First-principles data

We ran r2SCAN+rVV10 on the (211) surface of SnSe2 (I4/mcm) and found that its WF is 5.17 eV. Measurements on SnSe2 (1T (CdI2-type), P-3m1) find a work function of 5.35 eV (film, (001) face, UPS).
We ran a search for surface states (r2SCAN) on InAsO3 (No. 160) (remark: may differ on a face or cut of like energy; a learned potential puts a cut that couldn't be used 0.08 J/m² lower) and found that its calculated band gap narrowing due to unoccupied surface states is 0.00 eV, its calculated in-gap extent of occupied surface states above the bulk VBM is 0.30 eV and its calculated energy range of the band gap covered by surface states is 0.30 eV.
We ran r2SCAN+rVV10 on HfLaTlO4 (No. 129) and found that its mass per unit volume is 8.78 g/cm3, its formation energy ΔEcp relative to the most competing phases is 98 meV per atom and its cohesive energy per atom is 6.64 eV atom⁻¹.
We ran DFT-r2SCAN on Al8Mg3La (No. 156) and found that its magnetization M is 0.00 μB/atom.
When spinel Al2MgS4 is calculated with DFT-r2SCAN, the mass per unit volume is 2.60 g/cm3, the formation energy ΔEcp relative to the most competing phases is 19 meV per atom and the cohesive energy per atom is 4.34 eV atom⁻¹.
We ran a hydrogen-like model (on r2SCAN's band mass) on a Sc substitutional on Cd (Sc_Cd) in chalcopyrite SnCdSb2 (remark: a hydrogen-like estimate) and found that its EC − ED (HSE06) is 0.00 eV and its depth of the deepest CTL from the closest band edge (HSE06 hybrid functional) is 0.00 eV.
We ran r2SCAN+rVV10 on GaTi2N MAX phase and found that its mass per unit volume is 5.82 g/cm3, its formation energy ΔEcp relative to the most competing phases is -39 meV per atom, its cohesive energy per atom is 5.79 eV atom⁻¹ and its N(EF) is 0.40 per eV per atom. Measurements on GaTi2N (P63/mmc) find a density of 5.75 g/cm³ (theoretical density from lattice parameters).
When Ta3Te4 (No. 176) is calculated with r2SCAN+rVV10, the surface energy of the most stable facet and termination is 0.24 J/m2 and the electron work function for the energetically most favorable surface orientation and termination is 4.56 eV.
When the (101) surface of ThFeC (P42/mmc) is calculated with DFT-r2SCAN (remark: on (101), next to Fe), the dissociation barrier of adsorbed NH3 (r2SCAN) is 0.94 eV and the ETS for NH3 dissociation in r2SCAN is -0.436 eV.
We ran r2SCAN+rVV10 on a (100)-oriented surface of In9Ba19N9 (No. 12) and found that its surface energy is 0.57 J/m2.
When CuZr3P8O28 (No. 1) is calculated with DFT-r2SCAN, the calculated band gap Eg is 0.08 eV.
When Pt2TlSe3 (No. 164) is calculated with r2SCAN+rVV10, the cell volume per atom is 23.1 Å³ per atom.
When La3TiBi5 (P63/mcm) is calculated with r2SCAN+rVV10, the G-modulus is 33 GPa and the tensile modulus is 83 GPa.
We ran DFT-r2SCAN on CuYO3 (No. 62) and found that its mass per unit volume is 5.92 g/cm3, its formation energy ΔEcp relative to the most competing phases is 31 meV per atom and its cohesive energy per atom is 5.58 eV atom⁻¹.
We ran r2SCAN+rVV10 on Bi2Pd2Ba (No. 11) and found that its ΔEf is -0.70 eV atom⁻¹.
We ran r2SCAN+rVV10 on the (001) surface of AgZnB4C16N16 (C2/m) and found that its surface energy is 0.22 J/m2.
When OsPa (No. 221) is calculated with DFT-r2SCAN, the ΔEf is -0.15 eV atom⁻¹.
When Cu2GeTe2Se (No. 9) is calculated with DFT-r2SCAN, the cell volume per atom is 25.0 Å³ per atom.
When a (010)-oriented surface of CrB-type YGe is calculated with RPBE (remark: on (010), next to Ge and Y), the RPBE energy barrier for N2 dissociation from the molecularly adsorbed state is 2.05 eV, the dissociative adsorption barrier of gas-phase N2 (RPBE) is 1.61 eV, the DFT-RPBE energy of side-by-side N2 dissociation products is -0.36 eV and the N2 dissociation TS energy (RPBE) is 1.61 eV.
When La7TeI12 (No. 148) is calculated with r2SCAN+rVV10, the mass per unit volume is 5.32 g/cm3, the formation energy ΔEcp relative to the most competing phases is 34 meV per atom, the cohesive energy per atom is 4.12 eV atom⁻¹ and the N(EF) is 0.14 per eV per atom.
When PdRh2Nb4Se12 (C2/m) is calculated with r2SCAN+rVV10, the ΔEf is -0.86 eV atom⁻¹.
We ran DFT-r2SCAN on the (114) surface of HfPd4In3 (I4/mmm) and found that its surface energy is 1.17 J/m2.
When NiV9O15 (P-1) is calculated with DFT-r2SCAN, the mass per unit volume is 5.08 g/cm3, the formation energy ΔEcp relative to the most competing phases is 28 meV per atom, the cohesive energy per atom is 6.11 eV atom⁻¹ and the N(EF) is 0.37 per eV per atom.
We ran DFT-r2SCAN on NaTmW2O8 (P2/c) (remark: 4f moments left out) and found that its magnetization M is 0.00 μB/atom.
When the (110) surface of RaAg2GeS4 (I-42m) is calculated with DFT-r2SCAN, the surface energy is 0.51 J/m2.
When the (110) surface of chalcopyrite CdGeP2 (I-42d) is calculated with r2SCAN+rVV10, the surface energy is 0.85 J/m2.
We ran the study of doping limits (r2SCAN, against HSE06's band edges) on NaBeSb (P63/mmc) and found that its n-type Fermi-level limit below EC is -0.03 eV and its p-type pinning energy relative to the VBM is -0.41 eV.
When ordered Ge0.25Si0.75 (No. 115) is calculated with the RPA on formation and cohesion (on r2SCAN's orbitals), the E_f (RPA) is 0.00 eV atom⁻¹ and the RPA atomization energy per atom is 4.31 eV atom⁻¹.
When a (001)-oriented surface of BiIn3Se (No. 11) is calculated with DFT-r2SCAN (remark: on (001), nearest to In and Se), the energy barrier for dissociating gaseous H2 on the surface (r²SCAN) is 1.3 eV, the E_ads(dissociated H2, adjacent fragments, r2SCAN) is 1.01 eV and the ETS for H2 dissociation in r2SCAN is 1.25 eV.
We ran DFT-r2SCAN on Bi2PtCa3 (No. 62) and found that its cell volume per atom is 29.1 Å³ per atom.
We ran r2SCAN+U on Nb4BeCu8Y3Sr8O32 (No. 1) (remark: the magnetic order is undecided) and found that its max. atomic moment is 0.61 μ_B, its spontaneous magnetization is 0.02 T and its E(lowest non-FM order) − E(FM) is -71 meV per magnetic atom.
We ran DFT-r2SCAN on a (210)-oriented surface of maslovite (PtBiTe) and found that its WF is 4.42 eV.